According to r2SCAN+rVV10, P63/mmc Co(0001) on P63/m Sr3GaN3(0001) (remark: this method failed a lab check: work of separation) has an ideal work of separation of 1.76 J m⁻².

According to r2SCAN+rVV10, Ni(111)/WO₃(−101) (monoclinic tungsten trioxide type) (remark: this method failed a lab check: a work of adhesion's change between two substrates) has an ideal work of separation of 0.960 J m⁻², a W_ad (capped at 2γ_metal) of 0.962 J m⁻² and a wetting angle of 128 °.

According to r2SCAN+rVV10, cubic HfN(100) on a trigonal ZrSe₂(0001) substrate, fit 2 has a shortest nearest-neighbour distance across the interface of 2.73 Å and an interface dipole potential step ΔV of -2.96 eV.

At the r2SCAN+rVV10 with HSE06 band edges level, orthorhombic TlF(001) covered by rutile RuO₂(101), fit 2 (remark: this method failed a lab check: a barrier's change between two metals on one substrate) shows an E_c − E_F at the interface of 1.51 eV and an E_F − E_v at the interface of 1.98 eV.

At the r2SCAN level, amorphous Al1O1.09N0.27 on 4H-SiC (remark: a learned potential made the glass) shows a gate insulator density ρ_ins of 2.88 g/cm³ and an ε_inf (insulator) of 2.95.

According to r2SCAN with hybrid band edges, Ca₀.₉B₀.₁O₁.₀₅/GaN (remark: a learned potential made the glass; this method failed a lab check: barrier for electrons) has a band offset CBM(Ca₀.₉B₀.₁O₁.₀₅) − CBM(GaN) of 1.50 eV.

According to r2SCAN with HSE06 band edges, PtSi on top of InGaAs₂(110) (remark: this method failed a lab check: a barrier's change between two contacts on one III–V crystal; this method failed a lab check: a barrier's change between two nitrides or other such compounds on Si or Ge) has an E_c − E_F at the interface of -0.0453 eV and an E_F − E_v at the interface of 0.564 eV.

At the r2SCAN+rVV10 with HSE06 band edges level, a wurtz-stannite Cu₂CdSiSe₄(010)/rhombohedral CaUO₄(01-12) junction shows a band offset VBM(Cu₂CdSiSe₄) − VBM(CaUO₄) of 2.35 eV and a band offset CBM(Cu₂CdSiSe₄) − CBM(CaUO₄) of 0.339 eV.

At the r2SCAN+rVV10 with HSE06 band edges level, Fm-3m ZrO2(111) on Cmce LaOS(110) shows a band offset VBM(ZrO₂) − VBM(LaOS) of -3.26 eV and a band offset CBM(ZrO₂) − CBM(LaOS) of -0.781 eV.

At the r2SCAN+rVV10 level, orthorhombic V₂B₃(010) on a cubic NdSe(100) substrate shows an ideal work of separation of 1.76 J m⁻², a shortest nearest-neighbour distance across the interface of 2.45 Å and a contact potential difference (CPD) of 1.55 eV.

According to r2SCAN+rVV10, orthorhombic Sc₂S₃(001) on a cubic Si(110) substrate has an ideal work of separation of 1.44 J m⁻², a shortest nearest-neighbour distance across the interface of 2.25 Å and an interface dipole potential step ΔV of -1.00 eV.

At the r2SCAN+rVV10 level, orthorhombic Bi₂TeO₆(010) on a defect chalcopyrite ZnAl₂Se₄(001) substrate, fit 3 shows an ideal work of separation of 1.14 J m⁻², a shortest nearest-neighbour distance across the interface of 1.78 Å and an interface dipole potential step ΔV of -1.13 eV.

According to r2SCAN, LiPd₄Cd₈ (I4/mmm) has a shear elastic modulus of 30 GPa and an E of 81 GPa.

At the r2SCAN level, Zr₅CuBi₃ (P6₃/mcm) shows a r²SCAN work of adhesion W_ad with MgO(001) of 0.47 J m⁻², an interfacial excess energy per unit area in contact with MgO(001) at the r²SCAN level of 1.66 J m⁻² and a W_ad/W_coh on MgO(001) (r2SCAN) of 0.23.

According to r2SCAN+rVV10, P42/mnm TaO2(110) on Fm-3m PbF2(111) (remark: this method failed a lab check: work of separation) has an ideal work of separation of 1.73 J m⁻².

At the r2SCAN+rVV10 with HSE06 band edges level, cubic BeS(110) covered by tetragonal MoO₂(100) (remark: this method failed a lab check: a barrier's change between two metals on one substrate) shows an E_c − E_F at the interface of 2.72 eV and an E_F − E_v at the interface of 1.35 eV.

According to r2SCAN+rVV10, cubic BeSe(110) on a hexagonal ZnO(11-20) substrate has an ideal work of separation of 0.890 J m⁻², a shortest nearest-neighbour distance across the interface of 1.50 Å and an interface dipole potential step ΔV of 0.919 eV.

According to r2SCAN+rVV10, zinc-blende GaN (F-43m) has a shear elastic modulus of 112 GPa and an E of 284 GPa. In experiments on GaN (F-43m), the Young's modulus is 293 GPa (film, Berkovich nanoindentation). In experiments on GaN (hexagonal, P63mc), the shear modulus is 121 GPa (Voigt average of measured single-crystal stiffnesses).

At the r2SCAN+rVV10 with HSE06 band edges level, Pd(001)/ZnO(10−10) (wurtzite type) shows an E_c − E_F at the interface of 0.654 eV. As measured, Pd on ZnO has a Schottky barrier for electrons of 0.68 eV ((000-1) face, remote oxygen plasma cleaned, ideality factor 1.2, C-V).

At the r2SCAN+rVV10 level, cubic CdSe(110) on a post-perovskite CaPtO₃(110) substrate shows an ideal work of separation of 1.08 J m⁻², a shortest nearest-neighbour distance across the interface of 2.12 Å and an interface dipole potential step ΔV of -0.506 eV.

At the r2SCAN+rVV10 level, Pnnm CuSe2(101) on Imm2 Cu2SnTe3(010) shows an ideal work of separation of 0.457 J m⁻², a shortest nearest-neighbour distance across the interface of 2.41 Å and a contact potential difference (CPD) of 0.724 eV.

At the r2SCAN level, WAlGe (P3₂12) shows a ρ_calc of 10.53 g/cm³, a signed distance to the hull of all other phases (positive above) of 20 meV/atom, a crystal binding energy relative to isolated atoms of 5.22 eV/atom and a N(E_F) of 0.58 per eV per atom.

At the r2SCAN+rVV10 level, Pm-3n W(100) on P2/c InTaO4(010) (remark: this method failed a lab check: work of separation) shows an ideal work of separation of 2.72 J m⁻².

At the r2SCAN+rVV10 level, P63/mmc Ru(10-10) on Fm-3m MgSe(100) shows a shortest nearest-neighbour distance across the interface of 2.62 Å and an interface dipole potential step ΔV of 1.79 eV.

According to r2SCAN+rVV10, NiSi₂(110)/1L WS₂ has a work per unit area to rigidly separate the interface of 0.355 J m⁻², an interfacial spacing of 3.33 Å, a contact work function of 4.94 eV and a VL shift on addition of the two-dimensional layer of -0.124 eV.

According to r2SCAN+rVV10, Pm-3m YPd3(111) on P63/mmc Mg(0001) has an ideal work of separation of 2.47 J m⁻², a shortest nearest-neighbour distance across the interface of 2.54 Å and a contact potential difference (CPD) of 0.292 eV.

At the r2SCAN level, Li (Im-3m) shows a magnetization M of 0.00 μ_B/atom.

At the r2SCAN+rVV10 level, Pnma BaH2(011) on P42/mnm TiO2(110) shows an ideal work of separation of 1.38 J m⁻², a shortest nearest-neighbour distance across the interface of 1.79 Å and an interface dipole potential step ΔV of -1.33 eV.

At the r2SCAN+rVV10 level, rhombohedral GaF₃(0001) on a hexagonal MoTe₂(0001) substrate shows an ideal work of separation of 0.180 J m⁻², a shortest nearest-neighbour distance across the interface of 3.06 Å and an interface dipole potential step ΔV of 0.680 eV.

According to r2SCAN+rVV10, I4/mcm Zr2Ni(110) on F-43m InSb(111)A (remark: this method failed a lab check: work of separation) has an ideal work of separation of 2.55 J m⁻².

At the r2SCAN+rVV10 level, hexagonal TaB₂(10-11) on a cubic BaSe(100) substrate (remark: this method failed a lab check: work of separation) shows an ideal work of separation of 0.719 J m⁻².

According to r2SCAN+rVV10 with HSE06 band edges, the 2D heterostructure CdCl₂/HfS₃ has a band offset CBM(CdCl₂) − CBM(HfS₃) of 1.07 eV.